Calculations on Ni2Si3 [P-3m1] with r2SCAN yield a volume of 12 Å³/atom.
Calculations on Cs2NiAl4Si2 [Ccce] with r²SCAN+rVV10 yield a volume of 24 Å³/atom.
Calculations on Na2Ca3(O2)4 [C2/c] with HSE06 yield a volume of 13 Å³/atom.
With r2SCAN, we obtain for NaLiTa4Te3 [Cmcm] a volume of 23 Å³/atom.
Calculations on TlBiO2 [C2/c] with r2SCAN yield a volume of 22 Å³/atom.
With r²SCAN+U, we obtain for GdTiO3 [Pnma] a volume of 12 Å³/atom.
Calculations on Rb2Mg2W3O12 [P2_13] with r2SCAN yield a volume of 17 Å³/atom. In experiments on Rb2Mg2W3O12 (P213), the volume is 16.42 Å³/atom (296 K, diffraction).
Calculations on TiV2Tc2 [R-3m] with r2SCAN yield a volume of 14 Å³/atom.